{"compound": "trigonal TaV2HfN4", "space_group": "P3m1", "method": "PET-OMAD-S (machine-learned potential)", "wavenumber of the lowest-lying optical phonon at the Brillouin zone centre (negative if imaginary) [cm^-1]": 50.68}
{"compound": "hexagonal WSi2", "system": "+2% biaxial strain parallel to (11-20), zero out-of-plane strain", "method": "PET-MAD-S 1.6 (machine-learned potential)", "wavenumber of the lowest-lying optical phonon at the Brillouin zone centre (negative if imaginary) [cm^-1]": 140.5}
{"compound": "TaMo2Si6", "space_group": "C222", "method": "PET-OMat-S (machine-learned potential)", "wavenumber of the lowest-lying optical phonon at the Brillouin zone centre (negative if imaginary) [cm^-1]": 150.8}
{"compound": "tetragonal AgInO", "space_group": "P4/mmm", "method": "WC", "wavenumber of the lowest-lying optical phonon at the Brillouin zone centre (negative if imaginary) [cm^-1]": -66.88}
{"compound": "litharge-type SnO", "system": "biaxially strained by -1% in the (001) plane", "method": "LDA", "wavenumber of the lowest-lying optical phonon at the Brillouin zone centre (negative if imaginary) [cm^-1]": 116.4}
{"compound": "h-BN", "space_group": "P63/mmc", "system": "[11-20], [1-100] shear strain component = +2.25%", "method": "optB88-vdW", "wavenumber of the lowest-lying optical phonon at the Brillouin zone centre (negative if imaginary) [cm^-1]": 57.46}
{"compound": "trigonal ordered In0.5Ga0.5Sb", "space_group": "P3m1", "system": "biaxially strained by -2% in the (0001) plane", "method": "PBEsol", "wavenumber of the lowest-lying optical phonon at the Brillouin zone centre (negative if imaginary) [cm^-1]": 27.92}
{"compound": "hexagonal ordered W0.5Mo0.5N", "space_group": "P-6m2", "system": "biaxially strained by +1% in the (0001) plane", "method": "PET-MAD-S 1.6 (machine-learned potential)", "wavenumber of the lowest-lying optical phonon at the Brillouin zone centre (negative if imaginary) [cm^-1]": 87.84}
{"compound": "α-GeTe", "system": "biaxially strained by +0.8% in the (11-20) plane", "method": "CHGNet 0.3.0 (machine-learned potential)", "wavenumber of the lowest-lying optical phonon at the Brillouin zone centre (negative if imaginary) [cm^-1]": 39.22}
{"compound": "monoclinic ordered W0.5Mo0.5Te2", "space_group": "Cm", "system": "under 2 GPa pressure", "method": "PBE+D3(BJ)", "wavenumber of the lowest-lying optical phonon at the Brillouin zone centre (negative if imaginary) [cm^-1]": 73.40}
{"compound": "AgNO3", "space_group": "R-3c", "system": "on the lattice of NaNO3", "measured": "unstrained AgNO3 (Pbca): refractive index = 1.744 (293 K)", "method": "PBEsol", "wavenumber of the lowest-lying optical phonon at the Brillouin zone centre (negative if imaginary) [cm^-1]": -34.62, "ε_∞ (isotropic average)": 4.336, "polarization-averaged long-wavelength refractive index": 2.082}
{"compound": "ZrAlC2", "space_group": "P4/mmm", "method": "PBE", "wavenumber of the lowest-lying optical phonon at the Brillouin zone centre (negative if imaginary) [cm^-1]": 88.13}
{"compound": "orthorhombic ZrGe2SiO8", "space_group": "Cmmm", "system": "biaxially strained by +0.8% in the (001) plane", "method": "PBEsol", "wavenumber of the lowest-lying optical phonon at the Brillouin zone centre (negative if imaginary) [cm^-1]": -29.42, "ε_∞ (isotropic average)": 4.543, "polarization-averaged long-wavelength refractive index": 2.131}
{"compound": "In4GaAlP6", "space_group": "Cm", "method": "PET-MAD-S 1.6 (machine-learned potential)", "wavenumber of the lowest-lying optical phonon at the Brillouin zone centre (negative if imaginary) [cm^-1]": 55.70}
{"compound": "tetragonal ordered Hf0.5Ti0.5N", "space_group": "P4/mmm", "system": "+2% biaxial strain parallel to (001), zero out-of-plane strain", "method": "PET-OMAD-S (machine-learned potential)", "wavenumber of the lowest-lying optical phonon at the Brillouin zone centre (negative if imaginary) [cm^-1]": 191.3}
{"compound": "tetragonal Cu2Sc", "space_group": "I4/mmm", "system": "under 5 GPa pressure", "method": "PET-OMAD-S (machine-learned potential)", "wavenumber of the lowest-lying optical phonon at the Brillouin zone centre (negative if imaginary) [cm^-1]": 178.5}
{"compound": "Sc2InBN4", "space_group": "R-3m", "method": "PBEsol", "wavenumber of the lowest-lying optical phonon at the Brillouin zone centre (negative if imaginary) [cm^-1]": -514.5, "ε_∞ (isotropic average)": 10.21, "polarization-averaged long-wavelength refractive index": 3.195}
{"compound": "ZrWTe8", "space_group": "P422", "method": "PET-OMat-S (machine-learned potential)", "wavenumber of the lowest-lying optical phonon at the Brillouin zone centre (negative if imaginary) [cm^-1]": 63.55}
{"compound": "trigonal Cd5MgSe3Te3", "space_group": "P3m1", "method": "PET-OMAD-S (machine-learned potential)", "wavenumber of the lowest-lying optical phonon at the Brillouin zone centre (negative if imaginary) [cm^-1]": 17.59}
{"compound": "rhombohedral Rh4SiAs", "space_group": "R-3m", "method": "PET-OMat-S (machine-learned potential)", "wavenumber of the lowest-lying optical phonon at the Brillouin zone centre (negative if imaginary) [cm^-1]": 116.6}
{"compound": "hexagonal ordered Hf0.5Zr0.5N", "space_group": "P-6m2", "system": "uniaxially strained by +3.6% along [0001], zero transverse strain", "method": "PET-MAD-S 1.6 (machine-learned potential)", "wavenumber of the lowest-lying optical phonon at the Brillouin zone centre (negative if imaginary) [cm^-1]": 143.0}
{"compound": "rhombohedral TaZnSb2", "space_group": "R3m", "method": "PET-OMAD-S (machine-learned potential)", "wavenumber of the lowest-lying optical phonon at the Brillouin zone centre (negative if imaginary) [cm^-1]": 13.94}
{"compound": "tetragonal ordered Al0.25Sc0.5In0.25N", "space_group": "I4/mmm", "method": "PBEsol", "remark": "doubtful", "wavenumber of the lowest-lying optical phonon at the Brillouin zone centre (negative if imaginary) [cm^-1]": -63.67, "ε_∞ (isotropic average)": 9.492}
{"compound": "delafossite AlCuO2", "space_group": "R-3m", "system": "biaxially strained by +1.2% in the (0001) plane", "measured": "unstrained AlCuO2 (R-3m): electronic permittivity = 5.1 (single crystal, in the basal plane, fit to refractive-index dispersion from interference fringes)", "method": "PBE", "wavenumber of the lowest-lying optical phonon at the Brillouin zone centre (negative if imaginary) [cm^-1]": 150.9, "ε_∞ (isotropic average)": 5.438, "polarization-averaged long-wavelength refractive index": 2.332, "optical birefringence (extraordinary minus ordinary)": -0.299}